According to HSE06, BiSbSeTe2 (space group R3m) has a calculated smallest direct gap of 0.246 eV.

At the GW (G₀W₀@PBE) level, LiH (space group Fm-3m) (+1% biaxial strain in the (001) plane) shows a calculated smallest direct gap of 4.825 eV.

At the RPBE level, SnSi2Ge3 (space group Imm2) (biaxially strained by +1.2% in the (001) plane) shows a calculated smallest direct gap of 0.271 eV.

According to LDA, Sn2OF2 (space group C2/m) (-2.25% axial strain along [001] at fixed cross-section) has a calculated smallest direct gap of 2.406 eV.

According to HSE06, ScInO3 (space group R32) has a calculated smallest direct gap of 4.729 eV.

At the rSCAN level, cotunnite (plumbous chloride) (remark: doubtful: the k-points may have missed a band edge, or a crossing of bands) shows a calculated smallest direct gap of 4.461 eV. In the lab, PbCl2 (Pnma) shows a band gap of 4.88 eV (orthorhombic, 298 K).

At the HSE06@PBE level, laffittite (HgAgAsS3) (biaxially strained by -4.5% in the (001) plane) shows a calculated smallest direct gap of 2.313 eV. Experimentally, unstrained HgAgAsS3 (Cc) has a band gap of 1.9 eV (powder).

According to PBE, pyrochlore lead pyrotantalate (space group Fd-3m) (at a pressure of 6 GPa) has a calculated smallest direct gap of 1.664 eV.

At the PBEsol level, Zn3STe2 (space group C222) (biaxially strained by -2.4% in the (001) plane) shows a calculated smallest direct gap of 1.051 eV.

According to HSE06@PBE, indium gallium hydride (In3GaH12) (space group R-3m) has a calculated smallest direct gap of 2.742 eV.

At the PBE+D3(BJ) level, Sn4S5Se3 (space group Pm) (Pm order with 33% unlike pairs) shows a calculated smallest direct gap of 0.531 eV. In the lab, SnS1.25Se0.75 (alloy, P-3m1) shows an optical gap of 1.71 eV (300 K, piezoreflectance).

According to LDA, cubic NaTaO3 (space group Pm-3m) (at 8 GPa) has a calculated smallest direct gap of 3.040 eV. When NaTaO3 (orthorhombic perovskite, Pnma) at ambient pressure is measured, the band gap is 4.0 eV.

According to PBE0@PBE, As2SiWO8 (space group Pm) has a calculated smallest direct gap of 4.477 eV.

According to PBE+D3, wurtzite ZnO (space group P63mc) has a calculated smallest direct gap of 0.959 eV. Measurements on ZnO (P63mc) find a band gap of 3.3 eV (298 K).

At the PBEsol+D3(BJ) level, Na2Ba2H3F3 (space group P-4m2) (at 12 GPa) shows a calculated smallest direct gap of 3.622 eV.

At the GFN1-xTB (tight binding) level, w-boron nitride (space group P63mc) (+1.5% equibiaxial strain in (0001), other strain components zero) shows a calculated smallest direct gap of 9.300 eV. In the lab, BN (hexagonal (h-BN), P63/mmc) shows a smallest direct gap of 6.45 eV (film, doped, 300 K, photocurrent excitation spectroscopy).

According to HSE06+D3(BJ), In4PAs3 (space group P-43m) has a calculated smallest direct gap of 0.661 eV.

According to PBE, MnSbS2Br (space group C2/m) (ferromagnetic (001) planes stacked antiferromagnetically) has a calculated smallest direct gap of 0.662 eV.

According to PBEsol+D3(BJ), AlBPSb (space group R3m) (using the GaBPSb cell parameters) has a calculated smallest direct gap of 1.645 eV.

At the GW (G₀W₀@PBE) level, wurtzite BeSe (space group P63mc) shows a calculated smallest direct gap of 5.250 eV. As measured, BeSe (zincblende, F-43m) has a smallest direct gap of 5.5 eV (direct gap at zone centre).

According to PBE0, Pb2HfTiO6 (space group P4/mmm) has a calculated smallest direct gap of 3.528 eV.

At the GW (G₀W₀@PBE) level, indium aluminum sulfide (InAlS3) (space group Cm) shows a calculated smallest direct gap of 2.766 eV.

At the HSEsol level, yttrium scandium tantalum oxide (YScTa2O8) (space group P2) (biaxially strained by +1.5% in the (001) plane) shows a calculated smallest direct gap of 5.723 eV.

At the TPSS level, strontium hafnium oxide (SrHf3O6) (space group R32) shows a calculated smallest direct gap of 0.250 eV.

At the HSE06@PBE level, GeSiO4 (space group Cmmm) (+2% biaxial strain in the (100) plane) shows a calculated smallest direct gap of 4.442 eV.

According to LDA, HfSSe (space group P-3m1) (remark: doubtful: the gap is so narrow that the bands may be crossed or inverted) has a calculated smallest direct gap of 0.911 eV.

According to HSE06@PBE, Zn2SSe (space group P3m1) has a calculated smallest direct gap of 2.511 eV.

At the LDA level, HgCaF2I2 (space group R-3m) shows a calculated smallest direct gap of 2.323 eV.

According to PBEsol, TaVO5 (space group I4mm) (remark: doubtful: the gap is so narrow that the bands may be crossed or inverted) has a calculated smallest direct gap of 0.127 eV.

According to HSE06, Na3N (space group P63/mmc) has a calculated smallest direct gap of 0.154 eV.

According to GW (G₀W₀@PBE), indium gallium aluminum phosphide (InGa2AlP4) (space group Pm) (biaxially strained by +0.5% in the (010) plane) has a calculated smallest direct gap of 1.779 eV.

According to HSE06, hafnium titanium oxide (Hf3TiO8) (space group C222) has a calculated smallest direct gap of 4.602 eV.